## La₂MoO₆ [No. 142]
HSE06 results
theoretical least direct gap: 4.39 eV
theoretical band gap with spin-orbit coupling: 4.27 eV
density: 5.78 g/cm³
energy above competing phases: -58 meV/atom
observed: optical gap 3.65 eV (at an unstated temperature, by reflection spectroscopy, on a powder)

## IrP3O9 [Cc]
HSE06 results
theoretical least direct gap: 4.32 eV
density: 4.46 g/cm³
energy above competing phases: 15 meV/atom

## Mo₂SeS₃ [No. 156]
HSE06+D3 results
theoretical least direct gap: 1.85 eV
theoretical band gap with spin-orbit coupling: 1.13 eV
density: 5.92 g/cm³
energy above competing phases: 7 meV/atom
observed: Mo2SeS3 (alloy, P63/mmc): optical gap 1.79 eV (1 layer, photoluminescence)

## MgAs₂O₆ [No. 162]
HSE06 results
theoretical least direct gap: 5.62 eV
theoretical band gap with spin-orbit coupling: 5.47 eV
density: 5.02 g/cm³
energy above competing phases: -38 meV/atom

## Ga₄SbSi₃P₃N₁₂ [No. 218]
HSE06 results
theoretical least direct gap: 5.26 eV

## Cd₂AuGaTe₄ [No. 121]
HSE06 results
theoretical least direct gap: 0.87 eV

## PbAl₂O₄ [No. 40]
HSE06 results
theoretical least direct gap: 5.03 eV

## VO₂ [No. 51]
r2SCAN+U results
theoretical least direct gap: 0.70 eV